DFT results

According to DFT-HSE06, Nb substituting for Ge (6-fold site) in titanite-type CaGe2O5 (C2/c) (1 in 8) has an a-axis length of 6.621 Å, a lattice constant b of 8.877 Å, a unit-cell edge length c of 7.014 Å, an average bond length at the dopant site (6 nearest neighbors) of 2.036 Å and a relative change in volume per atom of 3.013 %. At the DFT-r2SCAN level, Li at the Au position (Li(Au)) (site 2 of 2) in MgAu₆Ag (P6̄m2, no. 187) (site fraction 1/18) shows an a-axis length of 5.781 Å, a unit-cell edge length c of 4.769 Å, an average bond length at the dopant site (12 nearest neighbors) of 2.875 Å and a relative change in volume per atom of -0.769 %. At the DFT-HSE06 level, AlNbO₄ (P2/c, no. 13) shows an a-axis length of 4.529 Å, a lattice constant b of 5.441 Å, a unit-cell edge length c of 4.855 Å, a D_calc of 5.108 g/cm3, a mean nearest-neighbour distance of 1.887 Å and a lattice angle β of the conventional cell of 91.66 deg. At the DFT-PBEsol level, CeSeH (P6₃/mmc, no. 194) shows an a-axis length of 3.956 Å and a unit-cell edge length c of 7.748 Å. Experimentally, it has a = 4.064 Å.